PBEsol predicts that InGa3O6 (R32) has an energy difference ΔE with respect to the R3 ordered configuration of 1.061 meV atom⁻¹.

PBEsol predicts that Ti12In2TlSn (P-6m2) (+2.25% uniaxial strain along [0001], other dimensions held) has a density of states within about 0.4 eV of the Fermi energy of 1.245 states/eV per atom, a total energy per atom referenced to zero strain of 6.193 meV atom⁻¹ and a uniaxial stress σ (positive in tension) of 4.847 GPa.

RPBE predicts that CaMnF2I2 (R-3m) has a calculated energy band gap of 1.8 eV.

LDA gives Pt2Ni2GeSi3 (P4mm) (-2% biaxial strain in the (001) plane) a calculated energy band gap of 0.0 eV.

RPBE predicts that cubic barium zirconate (+2% uniaxial strain along [111], other dimensions held) has a calculated energy band gap of 3.0 eV. As measured, unstrained BaZrO3 (Pm-3m) has a band gap of 5.1 eV (powder, UV-vis diffuse reflectance).

PET-OMat-S (machine-learned potential) predicts that In4TeSe2S (Fmm2) (-1.5% biaxial strain in the (001) plane) has a volume per atom of 29 Å^3/atom.

r2SCAN predicts that alpha-NbPd3 (-2.4% biaxial strain in the (100) plane) has a volume per atom of 15 Å^3/atom. Measurements on unstrained NbPd3 (I4/mmm) find a volume of 15.01 Å³/atom (diffraction).

PET-OMAD-S (machine-learned potential) gives BaSrHf2O6 (I-42m) (+1% biaxial strain in the (110) plane) a total energy per atom referenced to zero strain of 3.064 meV atom⁻¹ and an average in-plane normal stress (+ tensile, − compressive) of 3.476 GPa.

optB88-vdW gives a two-dimensional (2D) nanosheet of niobium diselenide (+1% uniaxial strain in its plane, at right angles to a shortest lattice vector) a density of states within about 0.2 eV of the Fermi energy of 0.947 states/eV per atom, a total energy per atom referenced to zero strain of 0.890 meV atom⁻¹ and a 2D uniaxial stress σ (positive in tension) of 0.770 N/m.

PBE+D3(BJ) gives Bi3SbS6 (R3m) a CBM effective mass of 0.21 m_0.

PBE gives zirconium silicate (P-421m) (remark: without LO-TO splitting) a highest-frequency Γ mode without LO–TO splitting of 831 cm⁻¹. Experimentally, ZrSiO4 (zircon, tetragonal, I41/amd) has a highest zone-centre phonon of 1008 cm⁻¹ (Raman spectroscopy).

LDA gives ZrTi2FeNi2 (P21/m) (+2% biaxial strain in the (001) plane) a density of states within about 0.4 eV of the Fermi energy of 0.809 states/eV per atom.

r2SCAN gives Ca2SrP2O8 (R-3m) (+3.6% uniaxial strain along [0001]) a CBM effective mass of 1.59 m_0.

PBEsol predicts that auricupride (AuCu3) has a volume per atom of 13 Å^3/atom. In the lab, AuCu3 (Pm-3m) shows a volume of 13.08 Å³/atom (diffraction).

GFN1-xTB (tight binding) gives InGa5P3As3 (Cm) (-1.5% biaxial strain in the (001) plane) a total energy per atom referenced to zero strain of 3.898 meV atom⁻¹ and an average in-plane normal stress (+ tensile, − compressive) of -1.813 GPa.

PBEsol gives GeSi3O8 (Immm) (+3% biaxial strain in the (010) plane) a volume per atom of 9 Å^3/atom.

LDA (VWN) gives AlAs (Pa-3) a calculated lowest direct bandgap of 0.361 eV. Experimentally, AlAs (F-43m) has a smallest direct gap of 3.13 eV (Gamma-Gamma).

revTPSS gives InAlN2 (P3m1) a volume per atom of 13 Å^3/atom.

PBEsol gives MnFe2Ni3 (C2/m) (-2% uniaxial strain along [100]) a maximum distance from Ni to its first-shell neighbors of 2.494 Å and an avg. transverse strain εT of 0.724 %.

SevenNet-0 (machine-learned potential) predicts that Hf2TiCN2 (P-3m1) has a volume per atom of 11 Å^3/atom.

vdW-DF-cx predicts that quartz (silica) (P3221) (+2.4% biaxial strain in the (10-10) plane) has a total energy per atom referenced to zero strain of 4.738 meV atom⁻¹ and an average in-plane normal stress (+ tensile, − compressive) of 2.634 GPa.

r2SCAN predicts that Cd3Sn5O8 (Imm2) (remark: doubtful: it includes the strain energy of another functional's geometry) has an enthalpy of formation of -1.2 eV/atom.

PET-MAD-S 1.6 (machine-learned potential) gives TiCrC2 (R-3m) (+1.6% biaxial strain in the (0001) plane) a volume per atom of 9 Å^3/atom.

PBE+D3(BJ) gives MoSSe (P-6m2) (+1.5% biaxial strain in the (0001) plane, other dimensions held) a lowest optical phonon frequency at Γ (imaginary shown as negative) of 31.61 cm⁻¹.

MACE-MPA-0 (machine-learned potential) predicts that WHf5Cr2N8 (Cm) (remark: not the ground state; doubtful) has a volume per atom of 11 Å^3/atom.

PBE predicts that wurtzite aluminum nitride (P63mc) has a shear modulus (VRH average) of 121.4 GPa, a Hill-averaged Young's modulus of 301.5 GPa, an elastic stiffness coefficient c11 of 375.3 GPa, an elastic stiffness coefficient c12 of 127.8 GPa and an elastic stiffness coefficient c13 of 97.57 GPa. In experiments on AlN (P63mc), the shear modulus is 130 GPa, the Young's modulus is 345 GPa (hexagonal), the C11 is 410 GPa (wurtzite, 300 K), the C12 is 140 GPa (wurtzite, 300 K) and the C13 is 99 GPa (wurtzite, 298 K).

MACE-MPA-0+D3(BJ) (machine-learned potential) gives WMoS2Te2 (P-6m2) a volume per atom of 21 Å^3/atom.

PBE+D3 predicts that Ag3PO3 (R3c) has a calculated lowest direct bandgap of 1.459 eV.

MACE-MPA-0 (machine-learned potential) gives PbCdSSe (P4/mmm) a lowest optical phonon frequency at Γ (imaginary shown as negative) of -67.77 cm⁻¹.

PBE predicts that CoRh (Cmcm) (remark: not the ground state; doubtful: it includes the strain energy of another functional's geometry) has an enthalpy of formation of 0.1 eV/atom.

PBEsol predicts that TiTaGe2 (P4/mmm) has a density of states within about 0.2 eV of the Fermi energy of 0.699 states/eV per atom, an average band velocity magnitude at EF of 3.939 10⁵ m/s, a Drude plasma energy ħω_p averaged over directions of 5.582 eV, a Drude plasma frequency for light polarized in the basal plane of 5.484 eV, a c-axis Drude plasma frequency of 5.772 eV and a direction-averaged ρλ of 9.163 10⁻¹⁶ Ω m².

r2SCAN predicts that Ga3AlIn2N6 (P31m) has a calculated lowest direct bandgap of 1.658 eV.